Computed values

1. alpha-quartz O2Si: LDA ⟨ε∞⟩ 2.497, isotropically averaged refractive index n(λ → ∞) 1.580, birefringence (ne − no) 0.010 [lab value: electronic permittivity = 2.4 (α-quartz), refractive index = 1.544 (quartz, at 589 nm, birefringent), size of the birefringence = 0.009 (quartz, amethyst quartz)]
2. α-CoNaO2, at a pressure of 10 GPa: PBE (remark: doubtful) ⟨ε∞⟩ 7.558, isotropically averaged refractive index n(λ → ∞) 2.749
3. ordered Hf0.5Zr0.5Se2 in P-4m2, tetragonal: r2SCAN (remark: doubtful) ⟨ε∞⟩ 13.85
4. AgCl6Cs2Y in Fm-3m, cubic, +2% (001) biaxial strain: PBEsol ⟨ε∞⟩ 3.267, isotropically averaged refractive index n(λ → ∞) 1.807, birefringence (ne − no) 0.020
5. AsMg3P in Pmm2, orthorhombic, +2% (001) biaxial strain: PBEsol (remark: doubtful) ⟨ε∞⟩ 8.275
6. wurtzite AlN in P63mc, hexagonal, +3% (0001) biaxial strain: PBEsol ⟨ε∞⟩ 4.659 [lab value: unstrained AlN (P63mc): electronic permittivity = 4.6]
7. GaP in F-43m, cubic, in the GaAs lattice: PBE+D3(BJ) (remark: doubtful) ⟨ε∞⟩ 12.39, isotropically averaged refractive index n(λ → ∞) 3.520 [lab value: unstrained GaP (F-43m): electronic permittivity = 9.1 (300 K), refractive index = 3.02]
8. ordered CdSe0.5S0.5 in Pmn21, orthorhombic, +0.5% (001) biaxial strain: PBE (remark: doubtful) ⟨ε∞⟩ 7.494, isotropically averaged refractive index n(λ → ∞) 2.737 [lab value: CdSe0.5S0.5 (alloy, P63mc): refractive index = 2.35 (film, transmission)]